Calculated properties

PET-OMAD-S (machine-learned potential) run on CaPt5 (space group P6/mmm, no. 191) finished: volume = 17.8 Å³/atom
DFT-r2SCAN run on CsRbAg2F6 (space group I422) finished: volume = 17.0 Å³/atom
MEAM (force field) run on tetrataenite (NiFe), started as P4/mmm finished: volume = 11.5 Å³/atom; vs measured: volume 11.49 Å³/atom (diffraction)
DFT-PBE run on titanium(IV) oxide (TiO2) (space group Pnma, no. 62) finished: volume = 17.0 Å³/atom; vs measured: TiO2 (P42/mnm): volume 10.40 Å³/atom (diffraction)